Computed values

formula; space group; case; theory; result; experiment
SnPb4S5; #139; 8 GPa; PBEsol; volume per atom 22.7 A^3/atom; -
Al5InN4As2; Cm; -; PET-OMat-S (machine-learned potential); lowest zone-center optical phonon frequency (negative if imaginary) 51.44 cm-1; -
TaNb; P4/nmm; P4/nmm order with 25% unlike pairs; RPBE; N(E) within ~0.4 eV of E_F 1.365 states/eV per atom; -
high quartz (SiO2); -; (0001)-plane biaxial strain: +1.5%, cell clamped out of plane; PBEsol; computed E_g (direct) 5.654 eV; unstrained SiO2 (P42/mnm): optical gap 8.75 eV (single crystal, 290 K, optical absorption threshold)